DFT results

CuAu-ordered Ga₀.₅Al₀.₅N [P4̄m2, No. 115], [100]–[001] shear strain: +3.38%; PBEsol on HSE06 bands+SOC; electron mobility at 300 K (mean over directions): 1094 cm²/(V s); hole mobility at 300 K (mean over directions): 65.13 cm²/(V s); vs expt.: Ga0.5Al0.5N (alloy, P63mc): electron mobility = 33.6 cm²/(V s) (film, doped, 1.4e+18 carriers per cm³, 295 K, Hall mobility, van der Pauw Hall effect); Ga0.5Al0.5N (alloy, wurtzite, P63mc): hole mobility = 2.7 cm²/(V s) (film, 2.2e+17 carriers per cm³, p-type, Mg-doped, on AlN/sapphire template)
Ge₂Si [P3m1, No. 156], (0001)-plane biaxial strain: -2.25%; PBEsol on HSE06 bands+SOC (remark: doubtful); electron mobility at 300 K (mean over directions): 564.8 cm²/(V s); electron mobility at 300 K (in the strained plane, on average): 482.7 cm²/(V s); electron mobility at 300 K (normal to the strained plane): 729.1 cm²/(V s)
ordered Sc₀.₅In₀.₅N [I4₁/amd, No. 141], (001)-plane biaxial strain: +0.75%; PBEsol on HSE06 bands+SOC; electron mobility at 300 K (mean over directions): 748.0 cm²/(V s); electron mobility at 300 K (in the strained plane, on average): 577.2 cm²/(V s); electron mobility at 300 K (normal to the strained plane): 1090 cm²/(V s)
TaRuAs [F-43m], -1.5% biaxial strain in the (111) plane; PBEsol on HSE06 bands+SOC; electron mobility at 300 K (mean over directions): 536.9 cm²/(V s); electron mobility at 300 K (in the strained plane, on average): 535.7 cm²/(V s); electron mobility at 300 K (normal to the strained plane): 539.2 cm²/(V s); hole mobility at 300 K (mean over directions): 181.0 cm²/(V s); hole mobility at 300 K (in the strained plane, on average): 184.0 cm²/(V s); hole mobility at 300 K (normal to the strained plane): 174.9 cm²/(V s)
HfTiN₂O [I4mm, No. 107]; PBEsol on HSE06 bands+SOC; electron mobility at 300 K (mean over directions): 148.8 cm²/(V s); electron mobility at 300 K (in the basal plane): 222.5 cm²/(V s); electron mobility at 300 K (along c): 1.177 cm²/(V s); hole mobility at 300 K (mean over directions): 76.48 cm²/(V s); hole mobility at 300 K (in the basal plane): 113.6 cm²/(V s); hole mobility at 300 K (along c): 2.168 cm²/(V s)
Ga₂AlAs₃ [I4̄m2, No. 119]; PBEsol on HSE06 bands+SOC; electron mobility at 300 K (mean over directions): 4931 cm²/(V s); electron mobility at 300 K (in the basal plane): 5043 cm²/(V s); electron mobility at 300 K (along c): 4707 cm²/(V s); hole mobility at 300 K (mean over directions): 310.6 cm²/(V s); hole mobility at 300 K (in the basal plane): 310.9 cm²/(V s); hole mobility at 300 K (along c): 310.1 cm²/(V s)
ordered Ge₀.₂₅Si₀.₇₅ [Pmma, No. 51], -1% strain applied along the [100] axis; PBEsol on HSE06 bands+SOC (remark: doubtful); electron mobility at 300 K (mean over directions): 614.7 cm²/(V s); electron mobility at 300 K (along the stress): 613.7 cm²/(V s); electron mobility at 300 K (across the stress, on average): 615.2 cm²/(V s); hole mobility at 300 K (mean over directions): 2475 cm²/(V s); hole mobility at 300 K (along the stress): 5034 cm²/(V s); hole mobility at 300 K (across the stress, on average): 1196 cm²/(V s)
ZrSiC₂ [P6₃mc, No. 186]; PBEsol on HSE06 bands+SOC; electron mobility at 300 K (mean over directions): 408.9 cm²/(V s); electron mobility at 300 K (in the basal plane): 612.8 cm²/(V s); electron mobility at 300 K (along c): 1.181 cm²/(V s); hole mobility at 300 K (mean over directions): 217.6 cm²/(V s); hole mobility at 300 K (in the basal plane): 320.7 cm²/(V s); hole mobility at 300 K (along c): 11.31 cm²/(V s)
SrCd2O3 [P-3m1]; PBEsol on HSE06 bands+SOC; electron mobility at 300 K (mean over directions): 243.6 cm²/(V s); electron mobility at 300 K (in the basal plane): 251.6 cm²/(V s); electron mobility at 300 K (along c): 227.6 cm²/(V s)
ScGaAl₂N₄ [Pm, No. 6]; PBEsol on HSE06 bands+SOC; electron mobility at 300 K (mean over directions): 543.9 cm²/(V s); electron mobility at 300 K (in the strained plane, on average): 668.6 cm²/(V s); electron mobility at 300 K (normal to the strained plane): 294.4 cm²/(V s)
ordered Mg₀.₂₅Zn₀.₇₅O [I4̄2m, No. 121], +0.5% strain applied along the [100] axis; PBEsol on HSE06 bands+SOC; electron mobility at 300 K (mean over directions): 217.1 cm²/(V s); electron mobility at 300 K (along the stress): 220.5 cm²/(V s); electron mobility at 300 K (across the stress, on average): 215.3 cm²/(V s)
MgGa₂GeN₄ [I4̄, No. 82]; PBEsol on HSE06 bands+SOC; electron mobility at 300 K (mean over directions): 1267 cm²/(V s); electron mobility at 300 K (in the basal plane): 1284 cm²/(V s); electron mobility at 300 K (along c): 1232 cm²/(V s); hole mobility at 300 K (mean over directions): 49.90 cm²/(V s); hole mobility at 300 K (in the basal plane): 52.69 cm²/(V s); hole mobility at 300 K (along c): 44.32 cm²/(V s)
4H-silicon carbide, (0001)-plane biaxial strain: -2.4%; PBEsol on HSE06 bands+SOC; electron mobility at 300 K (mean over directions): 1360 cm²/(V s); electron mobility at 300 K (normal to the strained plane): 1607 cm²/(V s); hole mobility at 300 K (mean over directions): 136.0 cm²/(V s); hole mobility at 300 K (in the strained plane, on average): 148.3 cm²/(V s); hole mobility at 300 K (normal to the strained plane): 111.4 cm²/(V s); vs expt.: SiC (4H, P63mc): hole mobility = 115 cm²/(V s) (298 K, undoped); unstrained SiC (4-layer polytype, P63mc): electron mobility = 900 cm²/(V s) (300 K, handbook's upper value for pure samples)
Y₂ScInN₄ [Pmmm, No. 47], at 2.5 GPa; PBEsol on HSE06 bands+SOC; electron mobility at 300 K (mean over directions): 330.7 cm²/(V s)
Ga₂AlNP₂ [Imm2, No. 44]; PBEsol on HSE06 bands+SOC; electron mobility at 300 K (mean over directions): 1350 cm²/(V s); electron mobility at 300 K (in the strained plane, on average): 1166 cm²/(V s); electron mobility at 300 K (normal to the strained plane): 1719 cm²/(V s); hole mobility at 300 K (mean over directions): 178.3 cm²/(V s); hole mobility at 300 K (in the strained plane, on average): 221.2 cm²/(V s); hole mobility at 300 K (normal to the strained plane): 92.36 cm²/(V s)
CaMgSe₂ [P4/mmm, No. 123]; PBEsol on HSE06 bands+SOC (remark: doubtful); electron mobility at 300 K (mean over directions): 87.33 cm²/(V s); electron mobility at 300 K (in the basal plane): 82.36 cm²/(V s); electron mobility at 300 K (along c): 97.28 cm²/(V s); electron mobility at 300 K (in the strained plane, on average): 89.82 cm²/(V s); electron mobility at 300 K (normal to the strained plane): 82.36 cm²/(V s)